Computed values

Zr6AgIn (Pm-3, No. 200) by r2SCAN+D3(BJ)-ATM -> near-Fermi-level density of states (DOS, window half-width ≈ 0.4 eV) 0.913 states/eV per atom
MgAg2SnS4 (I-42m, No. 121) by r2SCAN+D3(BJ) -> average electron effective mass 0.20 mₑ
CaLaIr2Sn2 (P4mm) by r2SCAN -> unit-cell edge length a 4.462 Å, unit cell dimension c 7.253 Å, ρ 9.210 g cm⁻³, average distance from each atom to its closest neighbor 2.843 Å, average distance d_avg from Ir to the 4 nearest atoms 2.712 Å
NbO (Pm-3m) by OFR2 -> atomic volume 12 A^3/atom [lab value: volume = 12.44 Å³/atom (diffraction)]
Ga2Al2Te5S (Cm, No. 8) by LDA -> directional harmonic mean hole mass ⟨1/mh*⟩⁻¹ 0.366 mₑ
Cd2ZnSSe2 (Imm2, No. 44) by r2SCAN (remark: doubtful) -> static dielectric constant ε0 10
CuAu3I4 (P-43m) by PBEsol+SOC (remark: doubtful: it includes the strain energy of another functional's geometry) -> excess enthalpy over a mechanical mixture of F-43m CuI and F-43m AuI 5.033 meV/atom
AlGa4N5 (I4/m) by PET-OMAD-S+D3(BJ) (machine-learned potential) (remark: without LO-TO splitting) -> highest-frequency Γ mode without LO–TO splitting 619 1/cm
LaAg4Zn2 (I4/mmm, No. 139), fixed LaAg4Al2 cell by PBEsol -> ab-plane electron-phonon resistivity at 300 K 23.43 uOhm cm, ρph(300 K) along c 19.67 uOhm cm, electron-phonon mass enhancement parameter λ 0.467, electronic mean free path at T = 300 K 6.420 nm
Hf3S5Te (P31m, No. 157) by HSE06 -> calculated lowest direct bandgap 2.009 eV
MoMnFeAl (P4mm, No. 99), (100)-plane biaxial strain: +3.6% by LDA -> atomic volume 13 A^3/atom
WTiAl10 (P312, No. 149) by HSE06 -> atomic volume 16 A^3/atom